compound & symmetry & system & theory & remark & result & observed \\
\hline
CdZn2O3 & I-4m2 & - & HSE06 hybrid DFT & - & theoretical smallest direct gap 1.700 eV & - \\
ordered ScOCl$_{0.5}$Br$_{0.5}$ & Pmm2 & 2D sheet, 2-layer & HISS & - & theoretical smallest direct gap 5.629 eV; hole mass (harmonic mean over directions) 1.013 m_e & - \\
KCl$_2$ & C2/m & - & TASK & - & theoretical smallest direct gap 3.688 eV & - \\
CsLaTe2 & R-3m & - & DFT (PBEsol) & - & theoretical smallest direct gap 1.948 eV & - \\
LuHOSe & P21/m & (100) surface, 5.1 Å film & r2SCAN meta-GGA & - & theoretical smallest direct gap 3.088 eV & - \\
Cu2O3 & Fdd2 & (010) surface, 5.9 Å film & HSE06 hybrid DFT & - & theoretical smallest direct gap 1.619 eV & - \\
ordered Mg$_{0.5}$Hg$_{0.5}$S(010) surface & Pmc2$_1$ & 7.0 Å thick film & r2SCAN meta-GGA & - & theoretical smallest direct gap 2.075 eV & - \\
TiNiGe & - & (110) film, about 8 Å thick (on the ordered crystal's own axes), with Si for the outermost Ge & HSE12s & - & theoretical smallest direct gap 0.467 eV & - \\
RbIn$_4$I$_5$ & - & (100) slab, thickness ≈ 11 Å, indexed as {310} in the underlying cubic cell, Au substituted for the outermost In & HSEsol & - & theoretical smallest direct gap 2.136 eV & - \\
GaAl4As2Sb3 & I-4m2 & (100) surface, 8.4 Å film & HSE06 hybrid DFT & - & theoretical smallest direct gap 1.495 eV & - \\
Sn$_2$PtSe$_6$ & C2/m & 2D sheet, number of layers: 1 & rVV10 & - & theoretical smallest direct gap 1.034 eV & - \\
KLiCu2Cl4 & I222 & - & HSE06 hybrid DFT & - & theoretical smallest direct gap 4.542 eV & - \\
ordered InP$_{0.4}$As$_{0.2}$Sb$_{0.4}$(100) surface & Imm2 & 8.7 Å thick film & DFT (PBEsol) & - & theoretical smallest direct gap 0.955 eV & - \\
OsAl2 & I4/mmm & - & HSE06 hybrid DFT & - & theoretical smallest direct gap 2.105 eV & - \\
Pb$_4$AsI$_5$ & C2/m & - & HISS+SOC & - & theoretical smallest direct gap 0.762 eV; hole mass (harmonic mean over directions) 0.173 m_e & - \\
Cs2PbZn2S4 & C2/m & (010) surface, 6.1 Å film & r2SCAN meta-GGA & - & theoretical smallest direct gap 2.157 eV & - \\
Sr2AsCl & R-3m & (11-20) surface, 6.7 Å film & HSE06 hybrid DFT & - & theoretical smallest direct gap 0.982 eV & - \\
Ca$_2$CdAs$_2$(100) surface & Cmc2$_1$ & 8.6 Å thick film & HSE06 hybrid DFT & - & theoretical smallest direct gap 1.071 eV & bulk Ca2CdAs2 (Cmc21): band gap = 1.0 eV (UV/vis absorption) \\
ordered Hf$_{0.8}$Zr$_{0.2}$Se$_{1.6}$Te$_{0.4}$ & Cm & 2D sheet, 2-layer & r²SCAN+D3(BJ)-ATM & - & theoretical smallest direct gap 0.174 eV & - \\
ordered Ga$_{0.4}$Al$_{0.6}$P$_{0.2}$As$_{0.8}$(11$\bar{2}$0) surface & R3m & 4.0 Å thick film & DFT (PBEsol) & - & theoretical smallest direct gap 1.945 eV & - \\
KNaPH(11$\bar{2}$0) surface & P3m1 & 14.9 Å thick film & HSE06 hybrid DFT & - & theoretical smallest direct gap 1.713 eV & - \\
Ga2PSb & P3m1 & (11-20) surface, 6.1 Å film & HSE12+SOC & - & theoretical smallest direct gap 1.360 eV & - \\
Ca$_3$N$_2$(10$\bar{1}$1) surface & P$\bar{3}$m1 & 8.9 Å thick film & TASK & doubtful: the result may have an error that comes from the set-up or the analysis & theoretical smallest direct gap 1.793 eV & bulk Ca3N2 (α, anti-bixbyite, Ia-3): band gap = 1.55 eV \\
ordered Mg$_{0.2}$Cd$_{0.8}$S$_{0.6}$Se$_{0.4}$(11$\bar{2}$0) surface & R3m & 4.2 Å thick film & r2SCAN meta-GGA & - & theoretical smallest direct gap 2.633 eV & - \\